Q: What does LDA give for Rb2PtH4 in I4/mmm?
A: The volume per atom is 19 Å³ per atom.

Task: estimate the PBEsol result for Cs3Li2I5 in Imm2.
Answer: volume per atom 40 Å³ per atom

Q: What does GFN1-xTB (tight binding) give for Pb3CdTe4 in Pmmm (-1% biaxial strain in the (001) plane)?
A: The volume per atom is 29 Å³ per atom.

Task: estimate the r2SCAN+D3(BJ)-ATM result for RbPtO6I in P312.
Answer: volume per atom 16 Å³ per atom

Task: estimate the SevenNet-0 (machine-learned potential) result for BaVNiP2 in I-4m2 (+1.6% biaxial strain in the (110) plane).
Answer: volume per atom 20 Å³ per atom

Task: estimate the PET-OMAD-S (machine-learned potential) result for Ga3Al2BAs6 in P3m1 (+1.6% biaxial strain in the (0001) plane).
Answer: volume per atom 22 Å³ per atom

Q: What does HSE06 give for LiMnBr4 in I-4?
A: The volume per atom is 34 Å³ per atom.

Task: estimate the HSE06 result for Sb3As in R-3m.
Answer: volume per atom 29 Å³ per atom

Task: estimate the r²SCAN result for Al3GaS2Te4 in P1.
Answer: volume per atom 30 Å³ per atom

Task: estimate the PET-OMat-S (machine-learned potential) result for Al4NPAs2 in Amm2.
Answer: volume per atom 19 Å³ per atom

Q: What does r2SCAN+rVV10 give for ScGaN2 in R-3m?
A: The volume per atom is 10 Å³ per atom.

Q: What does TM give for MoAlC in P4/nmm?
A: The volume per atom is 12 Å³ per atom.

Task: estimate the SevenNet-0 (machine-learned potential) result for CsKIn2Pb2 in P4mm.
Answer: volume per atom 40 Å³ per atom

Q: What does PBEsol give for Au2InBS4 in I-4?
A: The volume per atom is 19 Å³ per atom.

Q: What does MACE-MPA-0 (machine-learned potential) give for Y3FeNi2 in P4/mmm?
A: The volume per atom is 20 Å³ per atom.

Q: What does CHGNet 0.3.0 (machine-learned potential) give for PdCu2 in I4/mmm?
A: The volume per atom is 13 Å³ per atom.

Task: estimate the PET-OMat-S (machine-learned potential) result for YZr2Rh3 in P4/mmm.
Answer: volume per atom 19 Å³ per atom

Q: What does r2SCAN+rVV10 give for Pt2Cd3 in P-3m1?
A: The volume per atom is 19 Å³ per atom.

Q: What does PBEsol give for Fr2KLaI6 in Fm-3m?
A: The volume per atom is 52 Å³ per atom.

Task: estimate the r2SCAN+rVV10 result for MnCo2Pb3 in Cmmm.
Answer: volume per atom 20 Å³ per atom

Q: What does PET-OMAD-S (machine-learned potential) give for InAl3As2Sb2 in R3m (at 3 GPa)?
A: The volume per atom is 26 Å³ per atom.

In experiments on WO3 (P21/c), the volume is 13.22 Å³/atom (diffraction).
Q: What does PBEsol give for monoclinic tungstic oxide in P2_1/c?
A: The volume per atom is 14 Å³ per atom.

Q: What does MACE-MPA-0 (machine-learned potential) give for Ag2ZnSiSe2S2 in C2?
A: The volume per atom is 23 Å³ per atom.

When ScRh3 (Pm-3m) is measured, the volume is 14.93 Å³/atom (diffraction).
Task: estimate the OFR2 result for ScRh3 in P6_3/mmc.
Answer: volume per atom 15 Å³ per atom

Task: estimate the BEEF-vdW result for Ta7NbMo4 in I4/mmm.
Answer: volume per atom 17 Å³ per atom

Task: estimate the SCAN result for Mg3Y in Pm-3m.
Answer: volume per atom 25 Å³ per atom

Q: What does PET-MAD-S 1.6 (machine-learned potential) give for YTeF in P-6m2?
A: The volume per atom is 21 Å³ per atom.

Q: What does BLYP give for IrCu in P4mm?
A: The volume per atom is 14 Å³ per atom.

Task: estimate the r²SCAN result for Ca3Nb2O8 in C2/m.
Answer: volume per atom 15 Å³ per atom

Q: What does PBEsol give for InGa4P4Sb in R3m?
A: The volume per atom is 23 Å³ per atom.

Q: What does PBEsol give for Mo5W in P4/mmm?
A: The volume per atom is 15 Å³ per atom.

Q: What does r²SCAN give for CdMgSSe in Pmm2?
A: The volume per atom is 26 Å³ per atom.